DFT results

Task: estimate the PET-OMat-S (machine-learned potential) result for InGa4N2As3 (space group R3m).
Answer: lowest optical phonon at the zone centre (negative if imaginary) 40.05 cm⁻¹

Task: estimate the DFT-PBEsol result for Sc3GaN4 (space group I4/mmm).
Answer: lowest optical phonon at the zone centre (negative if imaginary) 92.65 cm⁻¹

Task: estimate the DFT-PBEsol result for Ge₄C (space group R3m) (under biaxial strain of +3% in the (0001) plane, other dimensions fixed).
Answer: lowest optical phonon at the zone centre (negative if imaginary) 49.93 cm⁻¹

Task: estimate the DFT-PBEsol result for Mo₂N (space group P-31m) (with the lattice vectors of V₂N).
Answer: lowest optical phonon at the zone centre (negative if imaginary) 156.1 cm⁻¹

Q: What does DFT-PBEsol give for InAgSb₂ (space group Pmm2)?
A: The lowest optical phonon at the zone centre (negative if imaginary) is -41.33 cm⁻¹.

Task: estimate the DFT-PBEsol result for VZrSb (space group I4/mmm).
Answer: lowest optical phonon at the zone centre (negative if imaginary) 94.09 cm⁻¹

Task: estimate the DFT-PBEsol result for Cu₄Pt₂Ba (space group I4/mmm).
Answer: lowest optical phonon at the zone centre (negative if imaginary) 62.97 cm⁻¹, resistivity from phonons at 300 K (in the basal plane) 17.60 μΩ cm, resistivity from phonons at 300 K (along c) 48.98 μΩ cm, electron-phonon coupling constant λ 0.273 and electrons' mean free path at 300 K 8.662 nm

Task: estimate the MACE-MPA-0 (machine-learned potential) result for GaAl3N2P2 (space group P3m1) (+4.5% biaxial strain in the (0001) plane, other dimensions held).
Answer: lowest optical phonon at the zone centre (negative if imaginary) 90.35 cm⁻¹

Q: What does DFT-r2SCAN give for monoclinic BaCO₃ (8 GPa)?
A: The lowest optical phonon at the zone centre (negative if imaginary) is 104.6 cm⁻¹, the mean electronic relative permittivity is 3.229 and the long-wavelength refractive index (mean over directions) is 1.797.
When BaCO3 (witherite, Pnma) at ambient pressure is measured, the refractive index is 1.6 (powder, pigment, direction-averaged).

Task: estimate the DFT-PBEsol result for ordered In₂.₅Ga₀.₅S₄ (space group I-4) (6 GPa).
Answer: lowest optical phonon at the zone centre (negative if imaginary) -67.01 cm⁻¹

Task: estimate the PET-OMat-S+D3(BJ) (machine-learned potential) result for SnH₄ (space group C2/c) (2 GPa).
Answer: lowest optical phonon at the zone centre (negative if imaginary) 54.17 cm⁻¹

Task: estimate the DFT-r2SCAN result for MgPd₃O₆ (space group Cmmm).
Answer: lowest optical phonon at the zone centre (negative if imaginary) 154.6 cm⁻¹, mean lattice thermal conductivity at 300 K 27.64 W/(m K) and mean lattice thermal conductivity at 300 K with a single isotope of each element 28.86 W/(m K)

Task: estimate the r2SCAN+D4 result for BaHBrCl (space group Pm) ((001) plane strained biaxially by -1%).
Answer: lowest optical phonon at the zone centre (negative if imaginary) 48.10 cm⁻¹, mean electronic relative permittivity 3.030 and long-wavelength refractive index (mean over directions) 1.741

Q: What does DFT-PBEsol give for InCa₃O (space group Pm-3m)?
A: The lowest optical phonon at the zone centre (negative if imaginary) is 110.4 cm⁻¹.

Task: estimate the DFT-HSE06 result for MgZnTh2N4 (space group Pmm2).
Answer: lowest optical phonon at the zone centre (negative if imaginary) 70.03 cm⁻¹

Q: What does r2SCAN+D3(BJ) give for SeS (space group P1) ((010) plane strained biaxially by +3%) (remark: doubtful: it relaxed to a cell whose proportions differ from the given one's by over 8%)?
A: The lowest optical phonon at the zone centre (negative if imaginary) is 64.32 cm⁻¹.

Task: estimate the SevenNet-0+D3(BJ) (machine-learned potential) result for ScSb₂Se₂S₂Br (space group C2/m).
Answer: lowest optical phonon at the zone centre (negative if imaginary) 39.54 cm⁻¹

Q: What does DFT-PBEsol give for chalcostibite CuSbS₂ (space group Pnma) ((100) plane strained biaxially by -1.2%)?
A: The lowest optical phonon at the zone centre (negative if imaginary) is 30.81 cm⁻¹, the mean lattice thermal conductivity at 300 K is 3.700 W/(m K) and the mean lattice thermal conductivity at 300 K with a single isotope of each element is 3.715 W/(m K).
Measurements on unstrained CuSbS2 (Pnma) find a thermal conductivity of 1.5 W/(m K) (300 K).

Q: What does SevenNet-l3i5 (machine-learned potential) give for HfMgN₂ (space group R-3m) (7.5 GPa)?
A: The lowest optical phonon at the zone centre (negative if imaginary) is 175.0 cm⁻¹.

Task: estimate the HSE03 result for NiAs-type SnCu (space group P63/mmc) (-1.2% biaxial strain in the (10-10) plane).
Answer: lowest optical phonon at the zone centre (negative if imaginary) 105.2 cm⁻¹

Q: What does SevenNet-l3i5 (machine-learned potential) give for IrRu₂Hf₃ (space group P4/mmm)?
A: The lowest optical phonon at the zone centre (negative if imaginary) is 34.73 cm⁻¹.

Task: estimate the DFT-HSE06 result for GeSi₆C (space group P3m1) (with the lattice vectors of SnSi₆C).
Answer: lowest optical phonon at the zone centre (negative if imaginary) 79.25 cm⁻¹

Q: What does DFT-PBEsol give for ordered W₀.₄Mo₀.₆ (space group R-3m)?
A: The lowest optical phonon at the zone centre (negative if imaginary) is 161.0 cm⁻¹.

Q: What does DFT-r2SCAN give for Ag₆TeO₆ (space group R-3)?
A: The lowest optical phonon at the zone centre (negative if imaginary) is 50.50 cm⁻¹.

Task: estimate the r2SCAN+D3(BJ)-ATM result for Cd₂MgS₃ (space group P-3m1).
Answer: lowest optical phonon at the zone centre (negative if imaginary) 80.10 cm⁻¹, mean electronic relative permittivity 6.652, long-wavelength refractive index (mean over directions) 2.579 and birefringence (extraordinary less ordinary index) -0.008

Q: What does DFT-HSE06 give for AlAu₂Y₂ (space group Cmmm)?
A: The lowest optical phonon at the zone centre (negative if imaginary) is 74.66 cm⁻¹.

Task: estimate the DFT-PBEsol result for TiPd2 (space group I4/mmm) (+3% uniaxial strain along [100], other dimensions held).
Answer: lowest optical phonon at the zone centre (negative if imaginary) 129.8 cm⁻¹

Q: What does MACE-MPA-0 (machine-learned potential) give for BaCaAu4Si4 (space group Cmmm)?
A: The lowest optical phonon at the zone centre (negative if imaginary) is 32.72 cm⁻¹.

Task: estimate the DFT-PBEsol result for AgSbSe (space group C2/m) (on the lattice of AgSbTe) (remark: doubtful: a control may not isolate what it is meant to, or may not be quite as described).
Answer: lowest optical phonon at the zone centre (negative if imaginary) 22.41 cm⁻¹

Q: What does DFT-r2SCAN give for ZnRuTi₂ (space group P4/mmm) (ε_[001] = +2%, uniaxial)?
A: The lowest optical phonon at the zone centre (negative if imaginary) is 152.8 cm⁻¹.

Task: estimate the MACE-MPA-0 (machine-learned potential) result for BiNa₂IO₆ (space group Fm-3m).
Answer: lowest optical phonon at the zone centre (negative if imaginary) -131.4 cm⁻¹

Q: What does SevenNet-l3i5 (machine-learned potential) give for K5AuO2S (space group P4/mmm)?
A: The lowest optical phonon at the zone centre (negative if imaginary) is 26.73 cm⁻¹.